DFT results

With r²SCAN, we obtain for a sheet of TaSeS a theoretical bandgap of 0.00 eV.

With PBE+SOC, we obtain for ZnSiSb2 (P4/mmm) (on the lattice of ZnSiBi2) a theoretical bandgap of 0.00 eV.

Calculations on Mo2V2S7Te (P3m1) (+2% biaxial strain in the (0001) plane) with PBE+D3(BJ) yield a net magnetic moment μ of 0.12 μB per atom.

With LDA, we obtain for Ba2Bi2Se5 (P-3m1) a formation enthalpy of -1.06 eV per atom.

With PBE+U, we obtain for Li4TiVO6 (C2/c) a highest spin magnetic moment among all atomic sites of 0.980 Bohr magnetons.

Calculations on YScInN3 (P3m1) with PET-OMAD-S (machine-learned potential) yield a bulk modulus B_0 of 176 GPa.

With HSE06@PBE, we obtain for a sheet of Pt3SeS5 (+1.5% biaxial strain in its plane) a theoretical direct gap E_g,dir of 2.597 eV.

With PBEsol, we obtain for Ca3TiO5 (I4/mcm) a theoretical density of 3.540 g cm⁻³, a mean nearest-neighbour (NN) spacing of 2.062 Å, a cell parameter a of 6.464 Å, a lattice parameter c of 11.14 Å and an average distance from the Ca site to its first coordination shell of 2.595 Å.

Calculations on a sheet of PbO (+0.75% biaxial strain in its plane) with PBE0 yield a conduction band minimum below the vacuum level of 1.41 eV.

Calculations on GaAl2N2As (Imm2) with MACE-MPA-0 (machine-learned potential) (remark: without LO-TO splitting) yield a highest optical phonon frequency at Γ of 560 cm^-1.

Calculations on W3MoGe2Si6 (C2/m) (-3% biaxial strain in the (100) plane) with r²SCAN yield a maximum distance from Si to its first-shell neighbors of 2.662 Å and a perpendicular strain ε_⊥ along the (100) normal of 1.125 %.

With rigid-ion Morse (force field), we obtain for anatase-type SnO2 (I41/amd) (+3% uniaxial strain along [001]) a volume per atom of 13.4 Å3/atom. Experimentally, unstrained SnO2 (P42/mnm) has a volume of 11.92 Å³/atom (diffraction).

With rev-vdW-DF2, we obtain for MoSeTe (P-6m2) (-1% biaxial strain in the (0001) plane) an E(ε) − E(0) of 2.793 meV/atom and an average in-plane stress (tensile positive) of -1.888 GPa.

Calculations on TaCo2 (Fd-3m) with r²SCAN (remark: doubtful) yield a lowest q = 0 optical phonon frequency ν_opt (minus sign if imaginary) of 124.4 cm^-1.

With PBE, we obtain for CaSrHfTiO6 (F-43m) a lowest q = 0 optical phonon frequency ν_opt (minus sign if imaginary) of -180.2 cm^-1 and a direction-averaged optical dielectric constant of 5.183.

Calculations on WFeCo3Cu3 (P-4m2) with EAM (force field) yield a volume per atom of 12.0 Å3/atom.

Calculations on GeSiCSn (P3m1) with PBE yield a volume per atom of 19.0 Å3/atom.

Calculations on 4H-SiC (P63mc) (-2.4% uniaxial strain along [0001]) with PBEsol yield a cell parameter a of 3.087 Å, a lattice parameter c of 9.839 Å, a theoretical density of 3.279 g cm⁻³, a mean nearest-neighbour (NN) spacing of 1.864 Å, a minimum first-shell coordination distance d_min of C of 1.861 Å and a maximum distance from C to its first-shell neighbors of 1.881 Å. Experimentally, unstrained SiC (4H, P63mc) has a = 3.08 Å (may contain about 1 at% Al, X-ray diffraction) and a density of 3.21 g/cm³.

Calculations on Ag3Cu2NiSn2 (Pmm2) (-1.5% biaxial strain in the (010) plane) with PBEsol yield a cell parameter a of 4.402 Å, a cell length b of 5.751 Å, a lattice parameter c of 4.943 Å, a theoretical density of 9.909 g cm⁻³, a mean nearest-neighbour (NN) spacing of 2.688 Å and a minimum first-shell coordination distance d_min of Ni of 2.628 Å.

With BLYP, we obtain for TiNb (Pmm2) a formation enthalpy of 0.11 eV per atom.

Calculations on stishovite (SiO2) (P42/mnm) (+6.75% shear strain between [001] and [110]) with PBE (remark: doubtful: the differences between the cells may be largely numerical noise or rounding) yield a CBM effective mass of 0.42 m0. Experimentally, SiO2 (amorphous) has an electron mass of 0.5 m_e (film, tunnelling effective mass, thermally grown thin oxide, Fowler-Nordheim tunnelling).

With PBEsol, we obtain for BaCaTi2O6 (Pmm2) a cell parameter a of 3.887 Å, a cell length b of 5.568 Å, a lattice parameter c of 5.620 Å, a theoretical density of 5.040 g cm⁻³ and a mean nearest-neighbour (NN) spacing of 2.024 Å.

Calculations on PbBeS2 (R3m) with MACE-MPA-0 (machine-learned potential) yield a lowest q = 0 optical phonon frequency ν_opt (minus sign if imaginary) of 50.67 cm^-1.

With PET-OMat-S (machine-learned potential), we obtain for WC-type MoN (+3% biaxial strain in the (0001) plane) a volume per atom of 10.5 Å3/atom. Experimentally, unstrained MoN (P63mc) has a volume of 10.01 Å³/atom (diffraction).